First-principles data

Sr8Pt3Au5As8 (Amm2)
functional: r2SCAN
remark: doubtful: it includes the strain energy of another functional's geometry
energy of mixing from SrPtAs and SrAuAs in the P63/mmc structure: -5.143 meV/atom

Mo₃Se₂S₄, neutral S on the Se site in a sheet, 36-atom cell
functional: PBE
theoretical widest gap near the Fermi level: 1.567 eV
theoretical gap between filled and empty levels: 1.567 eV

B4P3N (P-43m)
functional: SevenNet-l3i5 (machine-learned potential)
longitudinal speed of sound in a polycrystal: 10.29 km/s
transverse speed of sound in a polycrystal: 6.388 km/s
elastic Debye temperature: 967.6 K

Rh₂Sn (Pnma, No. 62), (010) facet, 8.4 Å film
functional: PBEsol
mean distance to the nearest neighbour: 2.619 Å
distance between the film's outermost nuclei: 6.605 Å
shortest distance between two atoms: 2.586 Å

GaAl (R3̄m, No. 166), (101̄0) facet, 10.1 Å film
functional: rSCAN
remark: doubtful: it includes the strain energy of another functional's geometry
surface energy: 0.60 J/m2

RuO₂ (P4₂/mnm, No. 136)
functional: PBE
density of states within about 0.4 eV of the Fermi level: 0.648 states/eV per atom

Zn2SeS (P-4m2)
functional: LDA
elastic constant C44: 46.62 GPa
Poisson's ratio (Hill average): 0.311
longitudinal speed of sound in a polycrystal: 4.999 km/s
transverse speed of sound in a polycrystal: 2.619 km/s
elastic Debye temperature: 320.1 K

cubic perovskite BaMnO₃, neutral O self-interstitial, 40-atom cell, from the pure elements
functional: WC
remark: doubtful: it includes the strain energy of another functional's geometry
formation energy: 2.33 eV

Zn2La (Fd-3m), neutral Zn vacancy, 24-atom cell, Zn-rich
functional: PET-OMat-S (machine-learned potential)
formation energy: 1.27 eV

orthorhombic SnSe (Pnma, No. 62), nanosheet, 3 layers
functional: rev-vdW-DF2
ionization energy: 4.52 eV
lab value: SnSe (orthorhombic (GeS-type, Pnma)): ionisation energy = 4.92 eV ((100) face, XPS secondary cut-off)

AlIn₃NSb₃ (R3m, No. 160), Se atom occupying a N lattice site, under +1.2% of biaxial strain in the (0001) plane (on the ordered crystal's own axes), 1 in 4
functional: RPBE
remark: doubtful: it includes the strain energy of another functional's geometry
substitution energy: -1.88 eV

wurtzite InSb (P63mc), (11-20) surface, 9.4 Å film
functional: PBE
theoretical smallest direct gap: 0.939 eV
lab value: bulk InSb (F-43m): band gap = 0.16 eV

LaYO₃ (P3m1, No. 156), (112̄0) facet, 7.6 Å film
functional: HSE06@PBE
ionization energy: 5.35 eV

InGaSe₂ (P6₃mc, No. 186), nanosheet, 1 layer
functional: LDA
remark: doubtful
electron affinity: 4.55 eV

calcite (CaCO₃)
functional: r2SCAN+rVV10
volume: 12.2 Å³/atom
lab value: volume = 12.24 Å³/atom (diffraction)

La₈O₄Se₇S (P1, No. 1)
functional: PBEsol
remark: doubtful
mean electron effective mass: 1.41 m_e

half-Heusler TiPtGe (F4̄3m, No. 216), Al atom occupying a Ge lattice site, 1 in 8
functional: PBE
remark: doubtful
net spin moment of the cell: 0.412 μB
largest spin moment on one atom: 0.076 μB

Fe₃Sn, (0001) surface slab, about 8 Å thick
functional: optB88-vdW
net magnetic moment: 1.71 μB/atom

Pb₃BaHF₇ (Amm2, No. 38)
functional: PBEsol
remark: doubtful
hole mass (harmonic mean over directions): 4.729 m_e

CoCu₂ (C2/m, No. 12)
functional: PBEsol
formation energy: 0.13 eV/atom

orthorhombic Sr₂Ge, (110) facet, 4.4 Å film
functional: PBE
mean distance to the nearest neighbour: 3.120 Å
distance between the film's outermost nuclei: 3.501 Å
shortest distance between two atoms: 3.069 Å

SiGe (Cmc2₁, No. 36)
functional: PBE0@PBE
theoretical band gap: 1.52 eV
lab value: Si0.5Ge0.5 (alloy, amorphous): optical gap = 1.45 eV (film, hydrogenated a-Si,Ge:H, about 50 at.% Ge, glow discharge, Tauc plot)

Y2Sc3Al2InN8 (Pmm2)
functional: r2SCAN
remark: doubtful
mean electronic relative permittivity: 7.995
long-wavelength refractive index (mean over directions): 2.828

Ge₃Si₇ (C2, No. 5), neutral vacant Si site (site 3 of 4), 30-atom cell
functional: r2SCAN
mean outward shift of the defect site's first shell of neighbours: -0.190 Å
largest shift of a host atom: 0.274 Å

GeSi₂N₄ (Pm, No. 6), Al atom occupying a Ge lattice site (site 1 of 2), 1 in 4
functional: PBE
lattice constant a: 7.779 Å
lattice constant b: 2.980 Å
lattice constant c: 7.830 Å
mean distance from the doped site to its 4 nearest neighbours: 1.842 Å
change in volume per atom: 0.214 %

InAs (R3̄m, No. 166), Fe atom occupying an In lattice site, under +0.8% of biaxial strain in the (111) plane, 1 in 16
functional: PBEsol
remark: doubtful: the k-mesh, or the interpolation on it, may be too coarse
density of states within about 0.4 eV of the Fermi level: 0.523 states/eV per atom

GeCr₂SiTe₆ (R3, No. 146)
functional: LDA+U
net magnetic moment: 0.60 μB/atom

Ge₂SSe (P2₁/m, No. 11), nanosheet, 2 layers
functional: HSE06@PBE
theoretical band gap: 1.58 eV
lab value: bulk Ge2SSe (alloy, Pnma): band gap = 1.28 eV (optical absorption)

HfCoSi, (110) film, about 8 Å thick (on the ordered crystal's own axes)
functional: PBE
lattice constant a: 4.092 Å
lattice constant b: 5.787 Å
mean distance to the nearest neighbour: 2.376 Å
height between the outermost atoms: 6.154 Å

Ge₃Si₅ (Pm, No. 6), neutral vacant Si site (site 4 of 5), 32-atom cell, Ge-rich
functional: PBEsol
remark: doubtful: it includes the strain energy of another functional's geometry
formation energy: 3.37 eV

Hf₄CNS₂ (P3̄m1, No. 164), neutral vacant N site, 32-atom cell
functional: PBE
density of states within about 0.4 eV of the Fermi level: 0.348 states/eV per atom

half-Heusler TiCoSb (F4̄3m, No. 216), neutral vacant Ti site, 24-atom cell, from the pure elements
functional: PET-OMat-S (machine-learned potential)
formation energy: 3.53 eV